1. TiRuFeGe [F-43m, #216], uniaxially strained by +1.5% along [001]: revTPSS volume per atom 12.8 Å³/atom
2. Pd [Fm-3m], +1.2% uniaxial strain along [110]: r2SCAN meta-GGA volume per atom 15.0 Å³/atom [experiment: unstrained Pd (Fm-3m): volume = 14.71 Å³/atom (diffraction)]
3. MoPdNi2Ge2 [P4mm, #99], under uniaxial strain of -1.5% in the [001] direction, other dimensions fixed: r2SCAN meta-GGA density of electronic states g(E) within roughly 0.2 eV on either side of the Fermi level 0.787 states/eV per atom, strain energy per atom 2.896 meV/atom, σ (uniaxial, tension positive) -4.791 GPa
4. Pt3Rh [Pm-3m, #221]: r2SCAN+SOC density of electronic states g(E) within roughly 0.2 eV on either side of the Fermi level 1.558 states/eV per atom
5. CaAgAs [P63mc, #186]: DFT (PBEsol) polycrystalline shear modulus in the Voigt-Reuss-Hill approximation 33.43 GPa, polycrystalline Young's modulus (Hill) 84.57 GPa, elastic stiffness c11 137.2 GPa, elastic stiffness c12 66.48 GPa, elastic stiffness c13 35.84 GPa, elastic stiffness c33 57.76 GPa
6. CaHfSi2O7 [C2, #5]: r2SCAN meta-GGA formation enthalpy -3.37 eV per atom
7. Cs5NaH4F2 [Cmmm, #65]: DFT-LDA volume per atom 25.2 Å³/atom
8. MgCdHg2Se4 [I-42m, #121]: PET-OMAD-S (machine-learned potential) wavenumber of the lowest-lying optical phonon at the Brillouin zone centre (negative if imaginary) 19.26 cm^-1, average lattice thermal conductivity at 300 K 0.766 W/m·K, phonon thermal conductivity perpendicular to the c-axis at 300 K 0.831 W/m·K, c-axis lattice thermal conductivity at 300 K 0.635 W/m·K, Tr(κL)/3 at 300 K with zero isotopic mass variance 0.770 W/m·K